With r2SCAN+D4, we obtain for CsRbLi2Te2 in P4mm a low-frequency dielectric constant of 8.1.
With DFT-PBEsol, we obtain for Nb2WC2Si in P6_3/mmc, no. 194 an E_f of -0.35 eV/atom.
Calculations on Ru3Mo in P6_3/mmc, no. 194 with r2SCAN+rVV10 yield a calculated energy band gap of 0.00 eV.
With r2SCAN+SOC, we obtain for PtPd5La4Ca2 in I4/mmm, no. 139 (remark: doubtful: it includes the strain energy of another functional's geometry) an energy relative to the composition-weighted average of CaLa2Pd3 and CaLa2Pt3 in their P4/mmm forms of -8.358 meV/atom.
With DFT-HSE06, we obtain for Ni5Ir in Cmmm, no. 65 (-2.25% biaxial strain in the (010) plane) (remark: doubtful: the cell isn't fully relaxed) a volume per atom of 11.6 Å^3/atom.
Calculations on BClBrI in P2_1/m, no. 11 with rVV10 yield a volume per atom of 31.2 Å^3/atom.
With PET-MAD-S 1.6 (machine-learned potential), we obtain for Al3PtWTi in Amm2, no. 38 (-1% uniaxial strain along [010]) a lowest zone-centre optic mode frequency (negative when imaginary) of 94.63 cm-1.
With r2SCAN+SOC, we obtain for Ba2Zn4Bi3P in C222 (+1.5% biaxial strain in the (001) plane) a mean in-plane normal stress in the tension-positive convention of 1.243 GPa.
As measured, Ga3InN4 (alloy, P63mc) has a band gap of 2.55 eV (film, 105 nm, 295 K, optical transmission). Calculations on Ga3InN4 in P3m1, no. 156 with HSE12 yield a calculated energy band gap of 2.25 eV.
Calculations on Cu2Ta in P6_3/mmc, no. 194 with PET-OMat-S (machine-learned potential) yield an E_f of 0.23 eV/atom.
Calculations on antimony oxysulfide in Cmc2_1, no. 36 with MACE-MPA-0+D3(BJ) (machine-learned potential) yield a max. Γ phonon freq. (computed cell) of 505.0 cm-1.
Calculations on TiKF2Cl2 in P4/mmm, no. 123 with DFT-r2SCAN yield a volume per atom of 21.1 Å^3/atom.
With MACE-MPA-0 (machine-learned potential), we obtain for Al2Co4TiSc in P4/mmm, no. 123 a C44 of 108.1 GPa, a Poisson's ratio νH in the Hill approximation of 0.268, a vL (polycrystal) of 6.942 km/s, a transverse elastic wave velocity in the polycrystal of 3.909 km/s and a Debye characteristic temperature from elastic data of 553.0 K.
Calculations on GaMoOI4 in C2, no. 5 with rVV10 yield a largest on-site spin moment of 0.569 μ_B.
In experiments on LaOBr (P4/nmm), the band gap is 5.35 eV (powder, diffuse reflectance). Calculations on lanthanum oxide bromide in P4/nmm, no. 129 with DFT-HSE06 yield a calculated direct gap Eg,dir of 5.337 eV.
Calculations on In2GaNAs2 in I-4m2 with PET-MAD-S 1.6 (machine-learned potential) yield an E_f of -0.18 eV/atom.
With PET-MAD-S 1.6 (machine-learned potential), we obtain for Ag2MgSc3 in P4/mmm, no. 123 an E_f of -0.20 eV/atom.
With DFT-PBEsol, we obtain for Ag2CaS2 in I4_1/amd, no. 141 a CBM effective mass of 0.19 m₀.
Calculations on Ag2CuGaF6 in C2/m with DFT-HSE06 (remark: doubtful: it relaxed to a cell whose proportions differ from the given one's by over 8%; without LO-TO splitting) yield a top zone-centre optical mode of 578 cm-1.
With TM, we obtain for InNb5 in P4/mmm, no. 123 (+3.6% biaxial strain in the (001) plane, other dimensions held) a calculated energy band gap of 0.00 eV.
With DFT-HSE06, we obtain for RbTlAu2I4 in I222 a volume per atom of 43.7 Å^3/atom.
Calculations on ScHfCo4 in F-43m with PET-OMat-S (machine-learned potential) yield a bulk modulus K of 149 GPa.
Calculations on MoSi2C3 in I-4m2, no. 119 with MS-B86bl yield a near-Fermi-level density of states (DOS, window half-width ≈ 0.2 eV) of 0.510 states/eV per atom.
Calculations on ZrHfS4 in C2/c, no. 15 with rVV10 yield a volume per atom of 22.9 Å^3/atom.